Computed values

MgSiPAs (space group I212121) by PET-MAD-S 1.6 (machine-learned potential) -> K<sub>0</sub> 66 GPa
ZnCd<sub>2</sub>Hg<sub>3</sub>Te<sub>6</sub> (space group P3m1) by DFT (PBEsol) -> K<sub>0</sub> 43 GPa
Na<sub>2</sub>ThBrCl<sub>5</sub> (space group Cm) by rVV10 -> K<sub>0</sub> 14 GPa
Zr4Cr (space group R-3m) by HSE06 hybrid DFT -> K<sub>0</sub> 110 GPa
EuZn2GaSi (space group I4mm) by HSE06 hybrid DFT -> K<sub>0</sub> 64 GPa
BeSiBi<sub>2</sub> (space group I-42d) by PET-OMAD-S (machine-learned potential) -> K<sub>0</sub> 52 GPa
Ag<sub>4</sub>Cu<sub>4</sub>Bi<sub>3</sub>Sb (space group P-43m) by DFT (PBEsol) -> K<sub>0</sub> 86 GPa
MoReS3Te (space group P3m1) by HSE06+D3(BJ) -> K<sub>0</sub> 77 GPa
Ca<sub>3</sub>Pt<sub>4</sub>Zn (space group I4/mmm) by PET-OMAD-S (machine-learned potential) -> K<sub>0</sub> 99 GPa
Ge2SnS2Se (space group P3m1) by PET-OMat-S (machine-learned potential) -> K<sub>0</sub> 34 GPa
BSi<sub>2</sub>As (space group I-42d) by MACE-MPA-0 (machine-learned potential) -> K<sub>0</sub> 79 GPa
SrZn2P2 (space group I4/mmm) by DFT (PBEsol) -> K<sub>0</sub> 64 GPa
Hf<sub>2</sub>W<sub>3</sub>CN<sub>4</sub> (space group P3m1) by DFT (PBEsol) -> K<sub>0</sub> 337 GPa
TaTiW<sub>8</sub> (space group P-1) by PET-OMAD-S (machine-learned potential) -> K<sub>0</sub> 260 GPa
Ti<sub>3</sub>S<sub>5</sub>Se (space group R3) by HSE06+D3(BJ) -> K<sub>0</sub> 50 GPa
rock-salt scandium mononitride by r2SCAN meta-GGA -> K<sub>0</sub> 213 GPa [measured: bulk modulus 221 GPa (powder, synchrotron XRD in a diamond anvil cell to 53.9 GPa)]
Al4GaN5 (space group R-3m) by PET-MAD-S 1.6 (machine-learned potential) -> K<sub>0</sub> 242 GPa
SrCu<sub>2</sub>Al (space group R-3m) by DFT (PBEsol) -> K<sub>0</sub> 58 GPa
LaCuPdIn (space group R3m) by DFT (PBEsol) -> K<sub>0</sub> 73 GPa
Ti2V2N3 (space group C2/m) by DFT (PBEsol) -> K<sub>0</sub> 238 GPa
AuBeAs (space group P63mc) by DFT (PBEsol) -> K<sub>0</sub> 92 GPa
NiPtBi<sub>2</sub> (space group P-3m1) by SevenNet-0 (machine-learned potential) -> K<sub>0</sub> 107 GPa
La<sub>2</sub>SbAs (space group R-3m) by PET-OMAD-S (machine-learned potential) -> K<sub>0</sub> 64 GPa
HgCd<sub>2</sub>S<sub>3</sub> (space group I-4m2) by PET-OMAD-S (machine-learned potential) -> K<sub>0</sub> 60 GPa
Mg<sub>3</sub>YZn<sub>4</sub> (space group P4/mmm) by DFT (PBEsol) -> K<sub>0</sub> 60 GPa
Zr<sub>2</sub>AuCd (space group P4mm) by SevenNet-0 (machine-learned potential) -> K<sub>0</sub> 95 GPa
InAlGa2S6 (space group Cm) by DFT (PBEsol) -> K<sub>0</sub> 70 GPa
PtPd2Cu (space group Cmmm) by HSE06 hybrid DFT -> K<sub>0</sub> 192 GPa
hcp Fe (space group P63/mmc) by DFT-LDA -> K<sub>0</sub> 350 GPa [measured: Fe (phase not stated): bulk modulus 168 GPa (single crystal, 77 K, from single-crystal elastic constants)]
Ag8Ga (space group I4/mmm) by DFT (PBEsol) -> K<sub>0</sub> 117 GPa
Hg7S2Se2Te3 (space group R3m) by PET-OMat-S+D3(BJ) (machine-learned potential) -> K<sub>0</sub> 44 GPa
K<sub>2</sub>Au<sub>2</sub>ICl<sub>3</sub> (space group Cm) by DFT (PBEsol) -> K<sub>0</sub> 6 GPa